Computed values

FePt2Ni (space group Pmmm) (+1.2% uniaxial strain along [001]) was studied in DFT (PBE), where its electronic DOS in a window of about ±0.2 eV centered on the Fermi energy equals 1.010 states/eV per atom, its ⟨vF⟩ equals 3.210 10⁵ m/s, its spin polarization P close to the Fermi level equals -43.62 % and its maximum local spin moment equals 3.064 μB. Within DFT (PBEsol), an ultrathin sheet of SnSeTe is found to have an electronic DOS in a window of about ±0.2 eV centered on the Fermi energy of 0.630 states/eV per atom. PtCo3Sn2Si2 (space group Pm) (on the lattice of PtCo3Ge2Si2) was studied in DFT-LDA, where its electronic DOS in a window of about ±0.2 eV centered on the Fermi energy equals 0.471 states/eV per atom. Within vdW-DF-C09, beta′-NbRu (at 10 GPa) (remark: doubtful: the average over energy may be far from the value at the Fermi level itself, and can even change the other way) is found to have an electronic DOS in a window of about ±0.2 eV centered on the Fermi energy of 1.121 states/eV per atom. CoCu2Al (space group R-3m) was studied in DFT (PBEsol), where its electronic DOS in a window of about ±0.2 eV centered on the Fermi energy equals 0.674 states/eV per atom, its ⟨vF⟩ equals 3.569 10⁵ m/s, its spin polarization P close to the Fermi level equals -44.46 % and its maximum local spin moment equals 1.596 μB. PdAuSn8 (space group C222) was studied in LAK, where its electronic DOS in a window of about ±0.2 eV centered on the Fermi energy equals 0.315 states/eV per atom. Within DFT (PBE), FePd2Pt (space group Pmmm) is found to have an electronic DOS in a window of about ±0.2 eV centered on the Fermi energy of 0.924 states/eV per atom, a ⟨vF⟩ of 3.308 10⁵ m/s, a spin polarization P close to the Fermi level of -32.38 % and a maximum local spin moment of 3.079 μB. Within rev-vdW-DF2, Ge2V2Te5 (space group P-3m1) (on the lattice of Ge2Sb2Te5) (remark: doubtful) is found to have an electronic DOS in a window of about ±0.2 eV centered on the Fermi energy of 0.631 states/eV per atom. HfCrFe2 (space group P4/mmm) (-3.6% uniaxial strain along [001], other dimensions held) was studied in DFT-LDA, where its electronic DOS in a window of about ±0.2 eV centered on the Fermi energy equals 1.138 states/eV per atom and its ⟨vF⟩ equals 2.010 10⁵ m/s. Within optB88-vdW, Hf3CN2 (space group P-3m1) (+2% uniaxial strain along [0001]) is found to have an electronic DOS in a window of about ±0.2 eV centered on the Fermi energy of 0.261 states/eV per atom. Within DFT (PBE), TaSi (space group I41md) is found to have an electronic DOS in a window of about ±0.2 eV centered on the Fermi energy of 0.827 states/eV per atom, a ⟨vF⟩ of 2.450 10⁵ m/s, a GH of 44.90 GPa, a Young's modulus (Voigt–Reuss–Hill average) of 123.7 GPa, a c11 of 219.8 GPa and a c12 of 183.1 GPa. Within revPBE, Pd (space group Fm-3m) is found to have an electronic DOS in a window of about ±0.2 eV centered on the Fermi energy of 2.114 states/eV per atom and a ⟨vF⟩ of 2.923 10⁵ m/s. Within DFT-LDA, TiS2 (space group P-3m1) (-1.5% biaxial strain in the (0001) plane) is found to have an electronic DOS in a window of about ±0.2 eV centered on the Fermi energy of 0.231 states/eV per atom, a ⟨vF⟩ of 4.173 10⁵ m/s, a ΔE vs. the undeformed cell of 4.805 meV per atom and a mean in-plane stress (negative in compression) of -2.904 GPa. Within DFT-LDA, BaHfFe2Si2 (space group P4mm) (+1.6% biaxial strain in the (100) plane) is found to have an electronic DOS in a window of about ±0.2 eV centered on the Fermi energy of 0.724 states/eV per atom, a ΔE vs. the undeformed cell of 4.046 meV per atom and a mean in-plane stress (negative in compression) of 2.131 GPa. Within rev-vdW-DF2, ZrMoTe4 (space group P-6m2) is found to have an electronic DOS in a window of about ±0.2 eV centered on the Fermi energy of 0.346 states/eV per atom. ZrNbCN (space group R3m) (+3% uniaxial strain along [11-20]) was studied in DFT (PBE), where its electronic DOS in a window of about ±0.2 eV centered on the Fermi energy equals 0.337 states/eV per atom and its ⟨vF⟩ equals 6.610 10⁵ m/s. Sc3TiN4 (space group Pm-3m) (+1% uniaxial strain along [111]) was studied in r2SCAN meta-GGA (remark: doubtful), where its electronic DOS in a window of about ±0.2 eV centered on the Fermi energy equals 0.164 states/eV per atom. Within LAK, Nb2WMo2 (space group I4/mmm) (-4.5% uniaxial strain along [100]) is found to have an electronic DOS in a window of about ±0.2 eV centered on the Fermi energy of 0.522 states/eV per atom. Fe3Au (space group Pm-3m) was studied in DFT (PBE), where its electronic DOS in a window of about ±0.2 eV centered on the Fermi energy equals 1.089 states/eV per atom, its spin polarization P close to the Fermi level equals -72.00 %, its GH equals 43.98 GPa, its Young's modulus (Voigt–Reuss–Hill average) equals 119.4 GPa, its c11 equals 156.5 GPa and its c12 equals 130.3 GPa. Ca2BiNbO6 (space group P4/mmm) (on the lattice of Sr2BiNbO6) was studied in DFT (PBE), where its electronic DOS in a window of about ±0.2 eV centered on the Fermi energy equals 0.138 states/eV per atom. Within rev-vdW-DF2, HfRh3 (space group Pm-3m) (-2.4% biaxial strain in the (001) plane) is found to have an electronic DOS in a window of about ±0.2 eV centered on the Fermi energy of 0.885 states/eV per atom, a ⟨vF⟩ of 4.364 10⁵ m/s, a ΔE vs. the undeformed cell of 19.63 meV per atom and a mean in-plane stress (negative in compression) of -8.825 GPa. Within r2SCAN meta-GGA, B2NAs (space group C2/m) is found to have an electronic DOS in a window of about ±0.2 eV centered on the Fermi energy of 0.135 states/eV per atom. Within PBE+D3(BJ), PtSTe (space group R3m) is found to have an electronic DOS in a window of about ±0.2 eV centered on the Fermi energy of 0.598 states/eV per atom and a ⟨vF⟩ of 3.326 10⁵ m/s. Within DFT (PBE), NiPdGeSi (space group Pmn21) is found to have an electronic DOS in a window of about ±0.2 eV centered on the Fermi energy of 0.297 states/eV per atom. Within DFT (PBEsol), HfMoN2 (space group P-3m1) (remark: doubtful) is found to have an electronic DOS in a window of about ±0.2 eV centered on the Fermi energy of 0.254 states/eV per atom. Within DFT (PBE), B11 TiCu is found to have an electronic DOS in a window of about ±0.2 eV centered on the Fermi energy of 0.625 states/eV per atom and a ⟨vF⟩ of 3.757 10⁵ m/s. Within DFT (PBEsol), MoNbN (space group P3m1) is found to have an electronic DOS in a window of about ±0.2 eV centered on the Fermi energy of 0.610 states/eV per atom and a ⟨vF⟩ of 5.496 10⁵ m/s. Within PW91, MnCo3 (space group P4/mmm) is found to have an electronic DOS in a window of about ±0.2 eV centered on the Fermi energy of 1.242 states/eV per atom, a ⟨vF⟩ of 2.024 10⁵ m/s, a spin polarization P close to the Fermi level of -26.02 % and a maximum local spin moment of 2.813 μB. In experiments on Co0.75Mn0.25 (alloy, Fm-3m), the ordered moment is 0.6 μB (for Co, average moment). Within r2SCAN meta-GGA, TaWMoN3 (space group P3m1) is found to have an electronic DOS in a window of about ±0.2 eV centered on the Fermi energy of 0.483 states/eV per atom. Ge2Si3C3Sn2 (space group P3m1) (+1% biaxial strain in the (0001) plane) was studied in rev-vdW-DF2, where its electronic DOS in a window of about ±0.2 eV centered on the Fermi energy equals 0.166 states/eV per atom, its ΔE vs. the undeformed cell equals 2.191 meV per atom and its mean in-plane stress (negative in compression) equals 2.203 GPa. Within DFT (PBE), Pd2LiBi (space group Fm-3m) is found to have an electronic DOS in a window of about ±0.2 eV centered on the Fermi energy of 0.458 states/eV per atom and a ⟨vF⟩ of 6.354 10⁵ m/s. Within DFT-LDA, CuBrI (space group P-4m2) is found to have an electronic DOS in a window of about ±0.2 eV centered on the Fermi energy of 0.980 states/eV per atom, a GH of 8.51 GPa, a Young's modulus (Voigt–Reuss–Hill average) of 23.32 GPa, a c11 of 44.52 GPa, a c12 of 22.89 GPa and a c13 of 24.77 GPa.